| Crystal | Space group | Case | Method | Remark | Result | measured |
|---|---|---|---|---|---|---|
| FeCoPtNi | Pmmm, no. 47 | under uniaxial strain of +1.6% in the [001] direction | DFT (PBEsol) | - | a-axis length 3.571 Å; lattice constant b 3.584 Å; unit-cell parameter c 3.741 Å; theoretical density 12.78 g/cm³; ⟨d<sub>NN</sub>⟩ 2.530 Å; shortest Co–neighbor distance in the first coordination shell 2.530 Å | - |
| HfMoN<sub>2</sub> | P-6, no. 174 | - | DFT (PBEsol) | - | a-axis length 5.213 Å; unit-cell parameter c 5.786 Å; theoretical density 11.06 g/cm³; ⟨d<sub>NN</sub>⟩ 2.081 Å | - |
| Cd<sub>2</sub>AsCl | R3m, no. 160 | -2.4% (0001) biaxial strain | DFT (PBEsol) | - | a-axis length 4.310 Å; unit-cell parameter c 20.96 Å; theoretical density 4.954 g/cm³; ⟨d<sub>NN</sub>⟩ 2.573 Å; shortest Cl–neighbor distance in the first coordination shell 2.745 Å; longest Cl–neighbour distance in the first coordination sphere 2.964 Å | - |
| TaNbO5 | P21/m | at 16 GPa | DFT (PBEsol) | - | a-axis length 3.820 Å; lattice constant b 3.742 Å; unit-cell parameter c 12.63 Å; theoretical density 6.510 g/cm³; ⟨d<sub>NN</sub>⟩ 1.857 Å; shortest Nb–neighbor distance in the first coordination shell 1.785 Å | - |
| BrF<sub>3</sub> | Cmc2<sub>1</sub>, no. 36 | +1% (001) biaxial strain | PBE+D3(BJ) | doubtful | a-axis length 5.731 Å; lattice constant b 8.008 Å | BrF3 (Cmc21): a = 5.315, b = 7.305, c = 6.624 Å (diffraction, on the paper's own axes) |
| NdFe4As12 | Im-3 | - | DFT (PBE) | - | a-axis length 8.353 Å | a = 8.309 Å (filled skutterudite) |
| GaAl2N3 | Immm | -1% biaxial strain in the (001) plane | DFT (PBE) | - | a-axis length 2.899 Å; lattice constant b 4.098 Å; unit-cell parameter c 8.821 Å; theoretical density 5.252 g/cm³; ⟨d<sub>NN</sub>⟩ 2.031 Å; shortest Ga–neighbor distance in the first coordination shell 2.049 Å | - |
| Hf<sub>2</sub>Ti<sub>2</sub>CN<sub>3</sub> | R-3m, no. 166 | under uniaxial strain of +1.5% in the [0001] direction | DFT (PBE) | - | a-axis length 3.139 Å; unit-cell parameter c 30.90 Å; theoretical density 9.573 g/cm³; ⟨d<sub>NN</sub>⟩ 2.210 Å; shortest Ti–neighbor distance in the first coordination shell 2.157 Å; longest Ti–neighbour distance in the first coordination sphere 2.212 Å | - |
| TaNbSe5 | I4mm | - | DFT (PBEsol) | - | a-axis length 6.762 Å; unit-cell parameter c 11.90 Å; theoretical density 4.082 g/cm³; ⟨d<sub>NN</sub>⟩ 2.426 Å | - |
| HFeO2 | C2/c | - | DFT (PBEsol) | - | a-axis length 3.075 Å; lattice constant b 11.96 Å; unit-cell parameter c 3.724 Å; theoretical density 4.312 g/cm³; ⟨d<sub>NN</sub>⟩ 1.559 Å; interaxial angle β in the conventional cell 90.89 degrees | HFeO2 (α (goethite), Pnma): density 4.269 g/cm³ (298 K, X-ray density) |
| Mn2AgAl | P4/mmm | no spin | DFT-LDA | - | a-axis length 2.537 Å; unit-cell parameter c 7.753 Å; theoretical density 8.141 g/cm³; ⟨d<sub>NN</sub>⟩ 2.537 Å | - |
| Bi<sub>4</sub>Pt<sub>4</sub>Hf<sub>2</sub>SrBa | No. 160 | - | DFT (PBEsol) | - | a-axis length 4.647 Å; unit-cell parameter c 50.19 Å; theoretical density 11.67 g/cm³; ⟨d<sub>NN</sub>⟩ 2.780 Å | - |
| Heusler LiPd2Ge | Fm-3m | - | DFT (PBEsol) | - | a-axis length 6.001 Å; theoretical density 8.989 g/cm³; ⟨d<sub>NN</sub>⟩ 2.598 Å | a = 6.008 Å (Heusler L21, 300 K, powder XRD) |
| AgSe | F-43m, no. 216 | - | DFT (PBEsol) | - | a-axis length 5.841 Å; theoretical density 6.226 g/cm³; ⟨d<sub>NN</sub>⟩ 2.529 Å | - |
| Ni4Cu5Sn3 | P3m1 | - | DFT (PBEsol) | - | a-axis length 4.206 Å; unit-cell parameter c 10.29 Å; theoretical density 9.573 g/cm³; ⟨d<sub>NN</sub>⟩ 2.552 Å | - |
| face-centered cubic Cu | - | - | DFT (PBE) | - | a-axis length 3.634 Å; theoretical density 8.792 g/cm³; ⟨d<sub>NN</sub>⟩ 2.570 Å | a = 3.615 Å (polycrystal, electropolished, commercial-purity copper M1, X-ray diffraction), density 8.96 g/cm³ (fc cubic, 293 K) |
| ordered Zr<sub>0.25</sub>Ti<sub>0.75</sub>Si | Pmmm, no. 47 | - | DFT (PBEsol) | - | a-axis length 3.684 Å; lattice constant b 4.259 Å; unit-cell parameter c 7.641 Å; theoretical density 4.809 g/cm³; ⟨d<sub>NN</sub>⟩ 2.631 Å; shortest Ti–neighbor distance in the first coordination shell 2.598 Å | - |
| Zr<sub>2</sub>FeBiTe<sub>2</sub> | P-4m2, no. 115 | +3% (001) biaxial strain | DFT (PBEsol) | - | a-axis length 4.057 Å; unit-cell parameter c 8.354 Å; theoretical density 8.485 g/cm³; ⟨d<sub>NN</sub>⟩ 2.952 Å; shortest Te–neighbor distance in the first coordination shell 3.011 Å; longest Te–neighbour distance in the first coordination sphere 3.081 Å | - |
| CdZnF4 | Cmmm | -3% uniaxial strain along [100] | DFT (PBEsol) | - | a-axis length 6.757 Å; lattice constant b 6.990 Å; unit-cell parameter c 3.377 Å; theoretical density 5.285 g/cm³; ⟨d<sub>NN</sub>⟩ 2.049 Å; shortest F–neighbor distance in the first coordination shell 1.953 Å | - |
| NaTaO3 | P4/mbm | at 8 GPa | DFT-LDA | - | a-axis length 5.311 Å; unit-cell parameter c 3.893 Å; theoretical density 7.619 g/cm³; ⟨d<sub>NN</sub>⟩ 2.033 Å | NaTaO3 (perovskite type, Pnma) at ambient pressure: density 7.119 g/cm³ (X-ray cell volume); NaTaO3 (tetragonal perovskite, P4/mbm) at ambient pressure: a = 5.508, c = 3.882 Å (powder, sol-gel, 50 nm crystallites, X-ray diffraction) |
| PbSi<sub>4</sub>C<sub>4</sub>Sn | P3m1, no. 156 | +2.4% (0001) biaxial strain | rev-vdW-DF2 | - | a-axis length 3.276 Å; unit-cell parameter c 16.78 Å; theoretical density 5.176 g/cm³; ⟨d<sub>NN</sub>⟩ 2.013 Å; shortest Sn–neighbor distance in the first coordination shell 2.104 Å; longest Sn–neighbour distance in the first coordination sphere 2.220 Å | - |
| WTiO<sub>4</sub> | Cmmm, no. 65 | under uniaxial strain of -2.4% in the [001] direction | DFT (PBE) | - | a-axis length 6.732 Å; lattice constant b 6.976 Å; unit-cell parameter c 2.806 Å; theoretical density 7.453 g/cm³; ⟨d<sub>NN</sub>⟩ 1.990 Å; shortest O–neighbor distance in the first coordination shell 1.972 Å | - |
| Au<sub>5</sub>Sn | R32, no. 155 | -1.5% (0001) biaxial strain | r2SCAN meta-GGA | doubtful: the k-mesh, or the interpolation on it, may be too coarse | a-axis length 5.041 Å; unit-cell parameter c 14.90 Å; theoretical density 16.77 g/cm³; ⟨d<sub>NN</sub>⟩ 2.899 Å; shortest Sn–neighbor distance in the first coordination shell 2.911 Å; longest Sn–neighbour distance in the first coordination sphere 3.002 Å | unstrained Au5Sn (ζ', hcp, R32): density 17.08 g/cm³; unstrained Au5Sn (R32): a = 5.092, c = 14.333 Å (diffraction) |
| Au<sub>2</sub>Ni<sub>3</sub>Sn<sub>2</sub> | Cm, no. 8 | - | DFT (PBE) | - | a-axis length 11.73 Å; lattice constant b 4.073 Å; unit-cell parameter c 5.335 Å; theoretical density 11.28 g/cm³; ⟨d<sub>NN</sub>⟩ 2.553 Å; interaxial angle β in the conventional cell 111.1 degrees | - |